Calculated properties

Zn3AsBr2I (space group Pm, No. 6), selenium at the iodine position, 1 in 4 by DFT-r2SCAN -> lattice constant a 6.730 Å, lattice constant b 4.002 Å, lattice constant c 7.317 Å, mean distance from the doped site to its 3 nearest neighbours 2.382 Å, change in volume per atom -3.648 %
BaCu3O4 (space group Pm-3n, No. 223) by DFT-r2SCAN -> lattice constant a 5.857 Å, density 6.480 g/cm³, mean distance to the nearest neighbour 2.129 Å, mean distance from Cu to its 4 nearest neighbours 2.071 Å
L12 VIr3, zirconium at the vanadium position, 12.5% Zr by DFT-r2SCAN -> lattice constant a 3.829 Å, mean distance from the doped site to its 12 nearest neighbours 2.770 Å, change in volume per atom 1.531 %
CeOBiS2 (space group P4/nmm, No. 129) by DFT-PBEsol -> lattice constant a 3.958 Å, lattice constant c 13.40 Å, density 6.792 g/cm³, mean distance to the nearest neighbour 2.533 Å, shortest distance between two atoms 2.330 Å; vs experiment: a = 4.019, c = 13.573 Å (single crystal, 293 K, single-crystal X-ray diffraction)
Cs2MgI4 (space group I4/mmm, No. 139) by DFT-r2SCAN -> lattice constant a 5.879 Å, lattice constant c 18.94 Å
In7Al (space group Fm-3m), Cd substituting for In (next to 12 In), 1 in 28 by DFT-r2SCAN -> lattice constant a 9.276 Å, mean distance from the doped site to its 12 nearest neighbours 3.252 Å, change in volume per atom -0.803 %
HoAg2In (space group Fm-3m), Mg substituting for In, 1 in 8 by DFT-PBEsol -> lattice constant a 6.905 Å, mean distance from the doped site to its 8 nearest neighbours 2.941 Å, change in volume per atom 0.152 %
Sr2NbO4 (space group I4/mmm, No. 139) by DFT-r2SCAN -> lattice constant a 4.015 Å, lattice constant c 12.67 Å
CaLa2ZrO6 (space group R3), Ce substituting for La (site 2 of 2), 1 in 6 by DFT-PBEsol -> lattice constant a 5.893 Å, lattice constant c 14.68 Å, mean distance from the doped site to its 6 nearest neighbours 2.403 Å, change in volume per atom -0.218 %
LiIrBi2O6 (space group R3, No. 146), germanium at the bismuth position (site 2 of 2), 1 in 6 by DFT-r2SCAN -> lattice constant a 5.517 Å, lattice constant c 13.97 Å, mean distance from the doped site to its 6 nearest neighbours 1.977 Å, change in volume per atom -2.755 %
Si3C2Ge (space group C222, No. 21) by DFT-PBEsol -> lattice constant a 4.723 Å, lattice constant b 14.16 Å, lattice constant c 4.780 Å
Ca6YSe8 (space group I4/mmm), Cd substituting for Ca, 1 in 12 by DFT-r2SCAN -> lattice constant a 8.338 Å, lattice constant c 11.80 Å, mean distance from the doped site to its 6 nearest neighbours 2.904 Å, change in volume per atom -0.883 %
Fe5Pt2Ni (space group Pbam, No. 55) by DFT-r2SCAN -> lattice constant a 5.243 Å, lattice constant b 10.59 Å, lattice constant c 3.703 Å
rock-salt TiN (space group Fm-3m), Y substituting for Ti, 1 in 16 by DFT-r2SCAN -> lattice constant a 4.284 Å, mean distance from the doped site to its 6 nearest neighbours 2.246 Å, change in volume per atom 3.193 %
PdPt3S4 (space group P42/m), Cl substituting for S, 1 in 16 by DFT-r2SCAN -> lattice constant a 6.460 Å, lattice constant c 6.632 Å, mean distance from the doped site to its 4 nearest neighbours 2.446 Å, change in volume per atom 0.808 %
NiAs-type magnesium telluride, beryllium at the magnesium position, 5.56% Be by DFT-HSE06 -> lattice constant a 4.206 Å, lattice constant c 6.828 Å, mean distance from the doped site to its 6 nearest neighbours 2.821 Å, change in volume per atom 0.293 %